Simulation summary

crystal	symmetry	case	theory	remark	calculated smallest valence-to-conduction band gap at the same k-point [eV]	experiment
hexagonal BN	-	biaxially strained by -0.75% in the (0001) plane	LDA	-	3.495	BN (hexagonal (layered), P63/mmc): smallest direct gap 6.42 eV (film, 300 K, photocurrent excitation spectroscopy)
W4S7Se	Pm	-1% uniaxial strain along [010]	r²SCAN	-	1.473	-
wurtzite InP	P6_3mc	-	HSE06	-	1.304	InP (P63mc): band gap 1.42 eV (nanostructure, 300 K, photoluminescence)
rhombohedral Ga3AlAsP3	R3m	-	HSEsol	-	1.866	-
tetragonal TaLuO4	P-4m2	P = 2.5 GPa	HSE06@PBE	-	5.150	-
monoclinic TiSiO4	P2	+3.6% biaxial strain parallel to (001), zero out-of-plane strain	PBE+D2	-	3.547	-
rhombohedral BiNbLi2O6	R-3	-	PBEsol	-	1.742	-
trigonal ordered Zr0.5Ti0.5S2	P-3m1	biaxially strained by +2% in the (0001) plane	PBE+D3(BJ)	doubtful: the gap is so narrow that the bands may be crossed or inverted	0.186	-